At the r2SCAN+rVV10 level, PuRb3Cl6 (space group P2_1/c, monoclinic) shows a cell volume per atom of 33.9 Å³/atom.

At the r2SCAN level, Ta4Nb3Fe (space group P4/mmm) shows a cell volume per atom of 17.1 Å³/atom.

According to r2SCAN, ordered Ta0.0625Nb0.9375 (space group Cmmm, orthorhombic) has a cell volume per atom of 18.0 Å³/atom.

According to r2SCAN, Ru4FeHf3 (space group P4/mmm, tetragonal) has a cell volume per atom of 16.0 Å³/atom.

According to r2SCAN, BaMgBe2B2O6F2 (space group P-3c1, trigonal) has a cell volume per atom of 10.0 Å³/atom.

According to r2SCAN, Pd2IrMg4 (space group R-3m, rhombohedral) has a cell volume per atom of 17.4 Å³/atom.

According to r2SCAN, AlGaBa3Ge2 (space group Imm2, orthorhombic) has a cell volume per atom of 31.6 Å³/atom.

According to r2SCAN, MnTiSb (space group P4/nmm, tetragonal) has a cell volume per atom of 18.5 Å³/atom.

At the r2SCAN level, AgCs2ClF8 (space group Immm, orthorhombic) shows a cell volume per atom of 18.3 Å³/atom.

At the r2SCAN level, Cu4O(PO4)2 (space group P-1) shows a cell volume per atom of 11.3 Å³/atom. Measurements on it find a volume of 11.21 Å³/atom (diffraction).

At the r2SCAN+U level, V4O3F9 (space group P1, triclinic) shows a cell volume per atom of 12.6 Å³/atom.

At the r2SCAN+rVV10 level, CdAgNaCl4 (space group Imma, orthorhombic) shows a cell volume per atom of 24.6 Å³/atom.

At the r2SCAN+U level, Mn4LiK11O16 (space group I-42m, tetragonal) shows a cell volume per atom of 16.7 Å³/atom. Experiment gives Mn4LiK11O16 (I-42m) a volume of 16.95 Å³/atom (diffraction).

At the r2SCAN+U+rVV10 level, RhNiKBr6 (space group P312, trigonal) shows a cell volume per atom of 29.3 Å³/atom.

According to r2SCAN+U, FePa(PO4)2 (space group P-1) has a cell volume per atom of 12.7 Å³/atom.

At the r2SCAN+rVV10 level, Tb4OsBr4 (space group C2/c) shows a cell volume per atom of 28.4 Å³/atom.